Hg₂Se₃TeZn₂ in C2, no. 5 by vdW-DF → formation energy -0.46 eV/atom
Al₅Ir₄Rh in P4/mmm, no. 123 by GGA-PBEsol → lowest optical phonon at the zone centre (negative if imaginary) 64.37 cm⁻¹, resistivity from phonons at 300 K (in the basal plane) 4.256 μΩ cm, resistivity from phonons at 300 K (along c) 4.375 μΩ cm, electron-phonon coupling constant λ 0.108, electrons' mean free path at 300 K 88.93 nm
HfIr₂Si₂ in I4/mmm, no. 139 by PET-OMat-S (machine-learned potential) → volume 15.6 Å³/atom
OScSe₂Y in P4/nmm, no. 129 by HSE → density 4.961 g/cm³, mean distance to the nearest neighbour 2.426 Å, lattice constant a 3.862 Å, lattice constant c 13.81 Å, mean distance from the Sc site to its 6 nearest neighbours 2.734 Å
ordered Hg₀.₆Zn₀.₄Se in R3m, no. 160 by r²SCAN → lowest optical phonon at the zone centre (negative if imaginary) 16.24 cm⁻¹
B₂NP in R3m, no. 160 by HSE (remark: without LO-TO splitting) → highest zone-center phonon 1114 cm-1
GaO₈V₃ in Cm, no. 8, under uniaxial strain of -1.2% in the [010] direction by SevenNet-l3i5 (machine-learned potential) → lowest optical phonon at the zone centre (negative if imaginary) 95.01 cm⁻¹
L12 CrPt₃ in Pm3̄m, no. 221 by LDA → magnetic moment 0.65 μB/atom [observed: saturation moment per atom = 0.63 μB (spontaneous magnetization)]
AuIrS₂ in R3̄m, no. 166 by WC → electron effective mass 0.38 m_e
RaSr2S3 in P-3m1 by PET-MAD-S 1.6 (machine-learned potential) → volume 30.2 Å³/atom
TiNiPd2 in P4/mmm, at 9 GPa by EAM (force field) (remark: without LO-TO splitting) → highest zone-center phonon 309 cm-1
PRhTi in F4̄3m, no. 216 by PBEsol+DMFT → largest lasting moment of a d shell in the paramagnet 0.077 μB, largest instantaneous moment of a d shell 1.548 μB
B-tantalum(V) oxide in C2/c, no. 15 by r2SCAN+D3(BJ) → formation energy -3.10 eV/atom [observed: Ta2O5 (phase not stated): formation enthalpy = -2062 kJ/mol]
AlGeV₆ in Amm2, no. 38 by HSE → density of states within about 0.2 eV of the Fermi level 0.438 states/eV per atom
In4AlP5 in I-4m2 by LDA → hole mass (harmonic mean over directions) 0.162 m_e
KLiTl2O2 in Cm by r²SCAN → volume 21.5 Å³/atom
InLiSe₄Zn₂ in I4̄2m, no. 121 by HSE (remark: without LO-TO splitting) → highest zone-center phonon 368 cm-1
B2 NiMn in Pm-3m by BLYP → magnetic moment 2.18 μB/atom
Al₃InPSb₃ in R3m, no. 160, under uniaxial strain of -1% in the [112̄0] direction by r2SCAN+D3(BJ) → calculated band gap 0.64 eV
AuGa₂Ti in P4/mmm, no. 123 by HISS → density of states within about 0.4 eV of the Fermi level 0.365 states/eV per atom, highest zone-centre vibration of the computed cell 266.4 cm⁻¹
ordered MgTe₀.₂₅Se₀.₇₅ in Pm3̄m, no. 221, +1% (111) biaxial strain by HSE → lattice constant a 5.624 Å, density 4.311 g/cm³, mean distance to the nearest neighbour 2.812 Å, shortest distance from Mg to its first shell of neighbours 2.812 Å, longest distance from Mg to its first shell of neighbours 2.812 Å, strain normal to the (111) plane -0.575 %
CaZrO₃ (calcium zirconium oxide) in Cmcm, no. 63 by MACE-MPA-0 (machine-learned potential) → shear modulus (Hill average) 57.05 GPa, Young's modulus (Hill average) 149.5 GPa, Poisson's ratio (Hill average) 0.310, longitudinal speed of sound in a polycrystal 6.758 km/s, transverse speed of sound in a polycrystal 3.546 km/s, elastic Debye temperature 500.6 K [observed: CaZrO3 (Pnma): Young's modulus = 180 GPa (ceramic)]
Co₂RuV in P4/mmm, no. 123 by SOGGA → density of states within about 0.2 eV of the Fermi level 0.972 states/eV per atom, mean Fermi velocity 3.323 10⁵ m/s, shear modulus (Hill average) 157.4 GPa, Young's modulus (Hill average) 400.4 GPa, elastic constant C11 414.4 GPa, elastic constant C12 251.8 GPa
AgY in Cmcm, no. 63 by AM05 → formation energy -0.30 eV/atom [observed: AgY (Pm-3m): formation enthalpy = -53.6 kJ/mol]